Simulation summary

compound & symmetry & case & functional & remark & result & lab value \\
\hline
tetragonal Fe$_{2}$PtNi$_{9}$ & #123 & - & EAM (force field) & - & V/N 11.2 A^3/atom & - \\
rhombohedral Sc$_{2}$SeTe$_{2}$ & #160 & - & PBE+D3(BJ) & without LO-TO splitting & top zone-centre optical mode 263 1/cm & - \\
tetragonal Hf$_{2}$CS$_{2}$ & #139 & - & r2SCAN+D3(BJ) & - & lattice constant a 4.323 Å; lattice parameter c 10.86 Å; mass density 7.086 g cm⁻³; mean nearest-neighbour distance 2.365 Å & - \\
trigonal Ti$_{2}$Si$_{3}$C$_{5}$ & #156 & +1% strain applied along the [0001] axis & r2SCAN & - & one-third of the trace of the high-frequency dielectric tensor 10.39; long-wavelength index of refraction (isotropic average) 3.224 & - \\
trigonal Mg$_{5}$HgS$_{3}$Te$_{3}$ & #156 & - & PET-MAD-S 1.6 (machine-learned potential) & - & V/N 28.4 A^3/atom & - \\
rhombohedral PtNiTe$_{2}$ & #160 & - & LDA & - & density of states within about 0.2 eV of the Fermi energy 0.521 states/eV per atom; avg. Fermi velocity v$_{F}$ 7.004 10⁵ m/s; Hill-averaged shear modulus G$_{H}$ 26.11 GPa; Hill Young's modulus E$_{H}$ 70.20 GPa; elastic tensor component C$_{11}$ 145.5 GPa; elastic tensor component C$_{12}$ 79.94 GPa & - \\
tetragonal Fe$_{4}$CoNi$_{3}$ & #139 & +3% strain applied along the [001] axis & MEAM (force field) & - & energy difference ΔE with respect to the unstrained lattice 6.390 meV atom⁻¹; longitudinal stress in uniaxial tension (+) or compression (−) 6.032 GPa & - \\
Bi2Te3 & - & sheet & HSE06 & - & valence band maximum below the vacuum level 5.73 eV & - \\
Ge$_{4}$NBr$_{4}$Cl & - & free-standing 2D crystal & LDA & doubtful & CBM depth below vacuum 3.87 eV & - \\
rhombohedral ordered InAl$_{0.5}$Ga$_{0.5}$O$_{3}$ & #146 & +2% biaxial strain parallel to (0001) & PBEsol & - & out-of-plane strain ε$_{⊥}$ for the (0001) orientation -1.566 % & - \\
CoSn & Pm-3m & - & r2SCAN & - & elastic tensor component C$_{12}$ 96.67 GPa; elastic tensor component C$_{44}$ 3.70 GPa; maximum spin magnetic moment on a single atom 1.093 Bohr magnetons; Poisson's ratio (Voigt–Reuss–Hill average) 0.445; speed of sound (longitudinal, polycrystalline) 4.034 km s⁻¹; transverse wave speed c$_{T}$ in a polycrystalline solid 1.275 km s⁻¹ & - \\
monoclinic ordered BiSbSe$_{1.5}$Te$_{1.5}$ & #8 & - & r2SCAN+rVV10 & doubtful: it includes the strain energy of another functional's geometry & heat of formation -0.24 eV atom⁻¹ & - \\
WMoSe4 & Pmmn & -1% uniaxial strain along [010] & MACE-MPA-0+D3(BJ) (machine-learned potential) & without LO-TO splitting & top zone-centre optical mode 322 1/cm & - \\
cubic ordered Mg$_{2}$Ge$_{0.5}$Si$_{0.5}$O$_{4}$ & #216 & - & PBE & doubtful & hole effective mass m$_{h}$* harmonically averaged over directions 2.232 m_0 & - \\
trigonal ScGe$_{2}$SbTe$_{5}$ & #156 & +3% biaxial strain parallel to (0001) & rev-vdW-DF2 & - & lattice constant a 4.341 Å; lattice parameter c 16.64 Å; mass density 5.808 g cm⁻³; mean nearest-neighbour distance 2.963 Å; min. Te–1NN distance 2.914 Å; maximum distance from Te to its first-shell neighbors 3.278 Å & - \\
beta-moly disilicide & - & +1.6% strain applied along the [1$\bar{1}$00] axis & PBEsol & without LO-TO splitting & top zone-centre optical mode 417 1/cm & unstrained MoSi2 (I4/mmm): highest zone-centre phonon 440 cm⁻¹ (Raman scattering) \\